Computed values

SCAN run on cubic Ba2MnWO6 (Fm-3m), at 10 GPa finished: largest spin moment on one atom = 4.454 μB; vs measured: Ba2MnWO6 (Fm-3m): ordered moment = 4.5 μB (for Mn, give or take 0.1, at 2 K, by neutron diffraction, on a powder)
hybrid DFT (HSE06) run on orthorhombic AgFe2SbTe4 (Aem2), -1.2% biaxial strain in the (001) plane finished: largest spin moment on one atom = 3.335 μB